Relaxed structures from a DFT study of cubic BN (F-43m) with Be on 1.56% of the B sites (1.3×10²¹ cm⁻³); periodic array of neutral dopants, at the undoped r2SCAN lattice

They can include metastable forms, forms that only their symmetry keeps from distorting, and reference structures, such as a clean host or a free molecule. Many lattices were held, and may come from another functional.

A doped cell (63 B, 1 Be and 64 N atoms), relaxed in r2SCAN on the undoped crystal's lattice:
128
Lattice="0 7.2194 7.2194 7.2194 0 7.2194 7.2194 7.2194 0" pbc="T T T"
Be 0 0 0
B 1.802 1.802 0.016
B 3.61 3.61 0.002
B 5.417 5.417 0.016
N 2.716 2.716 0.904
N 4.503 4.503 0.904
N 0.952 0.952 0.952
N 6.268 6.268 0.952
B 1.802 0.016 1.802
B 0.016 1.802 1.802
B 3.61 1.806 1.806
B 1.806 3.61 1.806
B 5.413 3.61 1.806
B 3.61 5.413 1.806
B 7.203 5.417 1.802
B 5.417 7.203 1.802
N 2.716 0.904 2.716
N 0.904 2.716 2.716
N 4.512 2.708 2.708
N 2.708 4.512 2.708
N 6.315 4.503 2.716
N 4.503 6.315 2.716
N 8.12 6.318 2.708
N 6.318 8.12 2.708
B 3.61 0.002 3.61
B 1.806 1.806 3.61
B 5.413 1.806 3.61
B 0.002 3.61 3.61
B 3.61 3.61 3.61
B 7.217 3.61 3.61
B 1.806 5.413 3.61
B 5.413 5.413 3.61
B 9.022 5.417 3.607
B 3.61 7.217 3.61
B 7.219 7.219 3.605
B 5.417 9.022 3.607
N 4.503 0.904 4.503
N 2.708 2.708 4.512
N 6.315 2.716 4.503
N 0.904 4.503 4.503
N 4.512 4.512 4.512
N 8.121 4.512 4.512
N 2.716 6.315 4.503
N 6.316 6.316 4.513
N 9.927 6.317 4.512
N 4.512 8.121 4.512
N 8.122 8.122 4.513
N 6.317 9.927 4.512
B 5.417 0.016 5.417
B 3.61 1.806 5.413
B 7.203 1.802 5.417
B 1.806 3.61 5.413
B 5.413 3.61 5.413
B 9.022 3.607 5.417
B 0.016 5.417 5.417
B 3.61 5.413 5.413
B 7.219 5.414 5.414
B 10.832 5.417 5.417
B 1.802 7.203 5.417
B 5.414 7.219 5.414
B 9.025 7.22 5.414
B 3.607 9.022 5.417
B 7.22 9.025 5.414
B 5.417 10.832 5.417
N 6.268 0.952 6.268
N 4.503 2.716 6.315
N 8.12 2.708 6.318
N 2.716 4.503 6.315
N 6.316 4.513 6.316
N 9.927 4.512 6.317
N 0.952 6.268 6.268
N 4.513 6.316 6.316
N 8.122 6.317 6.317
N 11.73 6.318 6.318
N 2.708 8.12 6.318
N 6.317 8.122 6.317
N 9.926 8.122 6.316
N 4.512 9.927 6.317
N 8.122 9.926 6.316
N 6.318 11.73 6.318
B 5.417 1.802 7.203
B 3.61 3.61 7.217
B 7.219 3.605 7.219
B 1.802 5.417 7.203
B 5.414 5.414 7.219
B 9.025 5.414 7.22
B 3.605 7.219 7.219
B 7.219 7.219 7.219
B 10.834 7.219 7.219
B 5.414 9.025 7.22
B 9.025 9.025 7.219
B 7.219 10.834 7.219
N 6.318 2.708 8.12
N 4.512 4.512 8.121
N 8.122 4.513 8.122
N 2.708 6.318 8.12
N 6.317 6.317 8.122
N 9.926 6.316 8.122
N 4.513 8.122 8.122
N 8.122 8.122 8.122
N 11.73 8.12 8.12
N 6.316 9.926 8.122
N 9.927 9.927 8.121
N 8.12 11.73 8.12
B 5.417 3.607 9.022
B 3.607 5.417 9.022
B 7.22 5.414 9.025
B 5.414 7.22 9.025
B 9.025 7.219 9.025
B 7.219 9.025 9.025
B 10.832 9.022 9.022
B 9.022 10.832 9.022
N 6.317 4.512 9.927
N 4.512 6.317 9.927
N 8.122 6.316 9.926
N 6.316 8.122 9.926
N 9.927 8.121 9.927
N 8.121 9.927 9.927
N 11.732 9.926 9.926
N 9.926 11.732 9.926
B 5.417 5.417 10.832
B 7.219 7.219 10.834
B 9.022 9.022 10.832
B 10.829 10.829 10.829
N 6.318 6.318 11.73
N 8.12 8.12 11.73
N 9.926 9.926 11.732
N 11.732 11.732 11.732
